DFT results

NaCrZr2F11 in No. 12
functional: HSE06
computed E_g^dir: 3.36 eV

KH5 in No. 44
functional: HSE06
computed E_g^dir: 4.51 eV
computed E_gap with SO coupling: 4.06 eV

SnH3SBr3 in No. 26
functional: HSE06
computed E_g^dir: 1.39 eV
computed E_gap with SO coupling: 1.22 eV
computed minimum direct band gap with spin-orbit coupling: 1.23 eV

GeS in No. 87
functional: HSE06
computed E_g^dir: 2.24 eV
computed E_gap with SO coupling: 1.86 eV
experimental value: GeS (Pnma): smallest direct gap 1.6 eV (single crystal, room-temperature absorption), band gap 1.59 eV (single crystal, room-temperature absorption)

In2Ga3As3S3 in No. 25
functional: HSE06
computed E_g^dir: 1.72 eV
computed E_gap with SO coupling: 1.71 eV

CuCoV2O7 in No. 1
functional: HSE06
computed E_g^dir: 2.81 eV

cubic TiS2 in No. 227
functional: HSE06
computed E_g^dir: 0.25 eV
computed E_gap with SO coupling: 0.21 eV
computed minimum direct band gap with spin-orbit coupling: 0.21 eV
experimental value: TiS2 (P-3m1): band gap 0.2 eV (approximate, degenerate semiconductor)

Bi2CuSbS5 in No. 36
functional: HSE06
computed E_g^dir: 1.24 eV
computed E_gap with SO coupling: 0.77 eV
computed minimum direct band gap with spin-orbit coupling: 0.77 eV

Mg3SeS2 in No. 71
functional: HSE06
computed E_g^dir: 3.22 eV
computed E_gap with SO coupling: 3.18 eV

Cs3Y3NpSe8 in No. 166
functional: r2SCAN+rVV10
computed E_g^dir: 1.49 eV
computed E_gap with SO coupling: 1.15 eV

Cs2SrH4 in No. 139
functional: r2SCAN+rVV10
computed E_g^dir: 3.19 eV

Ca2BeGe2O7 in P-421m
functional: HSE06
computed E_g^dir: 5.75 eV
computed E_gap with SO coupling: 5.62 eV

Sr2AgMoO6 in P21/c
functional: r2SCAN
computed E_g^dir: 0.29 eV

AuS3Br in No. 1
functional: r2SCAN+rVV10
computed E_g^dir: 2.21 eV
computed E_gap with SO coupling: 1.74 eV

NbVIr2Sn2 in Pm
functional: HSE06
computed E_g^dir: 1.34 eV
computed E_gap with SO coupling: 1.12 eV
computed minimum direct band gap with spin-orbit coupling: 1.27 eV

lizardite Mg3Si2O5(OH)4 in No. 185
functional: HSE06
computed E_g^dir: 6.28 eV
computed E_gap with SO coupling: 6.27 eV

LaPdF7 in No. 14
functional: HSE06
computed E_g^dir: 4.34 eV
computed E_gap with SO coupling: 4.27 eV

HCl phase III
functional: r2SCAN+rVV10
computed E_g^dir: 6.35 eV

K2SbO2(PO4) in Pnma
functional: HSE06
computed E_g^dir: 4.62 eV
computed E_gap with SO coupling: 4.62 eV
computed minimum direct band gap with spin-orbit coupling: 4.62 eV

post-aragonite SrCO3 in Pmmn
functional: GW (G0W0@r2SCAN)
computed E_g^dir: 8.27 eV
quasiparticle renormalization factor Z at the VBM: 0.80
Z factor at the conduction band edge: 0.84
computed E_gap with SO coupling: 8.10 eV
computed minimum direct band gap with spin-orbit coupling: 8.27 eV

Ca2ScPuO6 in No. 14
functional: HSE06
computed E_g^dir: 3.12 eV

BaYAuTeSe2 in No. 63
functional: HSE06
computed E_g^dir: 1.60 eV
computed E_gap with SO coupling: 1.44 eV
computed minimum direct band gap with spin-orbit coupling: 1.50 eV

C5H6N2O5 in No. 2
functional: HSE06
computed E_g^dir: 3.69 eV
computed E_gap with SO coupling: 3.53 eV

VSbS4 in No. 12
functional: HSE06
computed E_g^dir: 1.21 eV
computed E_gap with SO coupling: 1.21 eV